Simulation summary

| Crystal | Symmetry | Case | Theory | Remark | Result | expt. |
|---|---|---|---|---|---|---|
| ordered GaTe₀.₅S₀.₅ | - | ultrathin sheet | PBE+D3(BJ) | doubtful | ionization potential (IP) 5.52 eV | - |
| Ga₂AlAs₃ | Cm | - | SevenNet-0+D3(BJ) (machine-learned potential) | - | compression modulus 67 GPa | - |
| Al₄Sr | I4/mmm | (100)-oriented surface, 8.8 Å thick | DFT-PBEsol | - | mean nearest-neighbor separation 2.788 angstrom; film thickness measured between the outermost atomic centers 6.931 angstrom; shortest interatomic contact 2.599 angstrom | - |
| LiF | Fm-3m | (001) surface, 4.0 Å film | HSE06@PBE | - | ionization potential (IP) 9.46 eV | LiF (Fm-3m): ionisation energy = 12 eV (approximate value, top of F 2p valence band) |
| GeSi₂N₄ | P2₁/m | (010)-oriented surface, 4.4 Å thick | DFT-r2SCAN | - | computed minimum direct band gap 1.056 eV | - |
| MoW₂S₃Se₃ | Cm | ultrathin sheet, 1L nanosheet | PBE+D3(BJ) | doubtful | electron band mass 0.54 mₑ | - |
| ZrCuSi2 | P4/nmm | - | DFT-PBEsol | - | lattice parameter a 3.679 angstrom; cell length c 8.944 angstrom | - |
| rhombohedral MoB₂ | - | (112̄0)-oriented surface, 9.0 Å thick | DFT-PBEsol | - | WF 4.94 eV | - |
| ordered Ge₀.₅Si₀.₅O₂ | Cmmm | (100)-oriented surface, 15.3 Å thick | PBE0@PBE | - | computed band-gap energy 5.65 eV | - |
| In2NP | P3m1 | - | DFT-PBEsol | - | computed band-gap energy 0.00 eV | - |
| HgSr | Pm3̄m | (110)-oriented surface, 11.4 Å thick | DFT-PBE | - | density of states N(E) averaged over approximately E_F ± 0.2 eV 0.859 states/eV per atom | - |
| Cd₃Pd | Pm3̄m | cobalt atom occupying a palladium lattice site (Co_Pd), sublattice concentration 1/8 | DFT-PBE | doubtful: it includes the strain energy of another functional's geometry | energy of substitution 1.94 eV | - |
| SnGeBi₄Se₈ | Cm | ultrathin sheet, 1L nanosheet | DFT-HSE06 | - | computed band-gap energy 0.24 eV | - |
| perovskite SnBaO₃ | - | strontium atom occupying a barium lattice site (Sr_Ba), sublattice concentration 1/8 | TPSS | - | computed max. energy gap near E_F 1.182 eV; computed energy separation between the highest filled and lowest empty states 1.182 eV | undoped SnBaO3 (perovskite, Pm-3m): band gap = 3.2 eV |
| Zn₂SiGeAs₄ | I4̄ | iron atom occupying a germanium lattice site (Fe_Ge), sublattice concentration 1/4 | DFT-r2SCAN | - | cell spin magnetic moment 4 μB; maximum atom-resolved spin moment 3.313 μB | - |
| ordered Si₁.₅Ge₀.₅C | P2₁ | neutral lithium interstitial (Liᵢ), 24-atom supercell | DFT-PBEsol | - | density of states N(E) averaged over approximately E_F ± 0.4 eV 0.213 states/eV per atom | - |
| HfTaNbC3 | Imm2 | (010) surface, 4.5 Å film | DFT-PBE | - | density of states N(E) averaged over approximately E_F ± 0.2 eV 0.378 states/eV per atom | - |
| ordered Hf₀.₅Ti₀.₅Si₂ | Amm2 | neutral silicon vacancy (V_Si) (site 3 of 4), 30-atom supercell, referenced to the pure elements | DFT-r2SCAN | doubtful: it includes the strain energy of another functional's geometry | formation enthalpy 1.27 eV | - |
| WNbSe₄ | Cm | ultrathin sheet, 1L nanosheet | r²SCAN+SOC | - | computed band-gap energy 0.00 eV | - |
| β-InSe | - | ultrathin sheet, 2-layer-thick film | DFT-HSE06 | - | conduction band minimum below the vacuum level 4.32 eV | InSe (layered, R3m): electron affinity = 4.45 eV (few layers) |
| Fe₂Mn | Fmmm | (001)-oriented surface, 5.9 Å thick | DFT-PBEsol | - | WF 5.01 eV | - |
| AlGaO₃ | R32 | neutral hydrogen interstitial (Hᵢ), 40-atom supercell, referenced to the pure elements | DFT-r2SCAN | - | formation enthalpy 4.04 eV | - |
| C14 Cr₂Ta | - | (101̄0)-oriented surface, 8.4 Å thick | DFT-PBEsol | doubtful | surface energy 3.52 J m-2 | - |
| AlN | P6̄m2 | ultrathin sheet, 1L nanosheet | rVV10 | - | ΔH_f -0.95 eV per atom | - |
| MoW₂S₄Se₂ | Cm | - | PET-OMat-S+D3(BJ) (machine-learned potential) | - | isotropic shear modulus μ (Hill approximation) 37.45 GPa; VRH-averaged elastic modulus E 91.98 GPa; Poisson's ratio (Hill) 0.228 | - |
| AlNaSi | P4/nmm | (100)-oriented surface, 8.1 Å thick | DFT-r2SCAN | - | ionization potential (IP) 3.42 eV | - |
| ScB₂ | Cmmm | - | DFT-PBEsol | - | V/N 9.8 Å³ per atom | ScB2 (P6/mmm): volume = 10.08 Å³/atom (diffraction) |
| TiCsI₂Cl | P4/mmm | - | SevenNet-l3i5 (machine-learned potential) | - | compression modulus 23 GPa | - |
| TiWSe₄ | Pmma | - | PBE+D3(BJ) | - | density of states N(E) averaged over approximately E_F ± 0.4 eV 0.549 states/eV per atom | - |
| SnNbS₂ | P6₃/mmc | - | DFT-PBE | - | density of states N(E) averaged over approximately E_F ± 0.4 eV 0.346 states/eV per atom | - |
| In₂CuAu₃ | P4mm | - | DFT-PBEsol | - | lowest zone-center optical phonon frequency (negative if imaginary) 41.70 cm^-1 | - |
| Ge3Si5 | Pmm2 | neutral Si-on-Ge antisite (site 2 of 3), 32-atom cell | DFT-PBEsol | - | average outward relaxation of the first-neighbor shell around the defect -0.037 angstrom; largest displacement magnitude among host-lattice atoms 0.039 angstrom | - |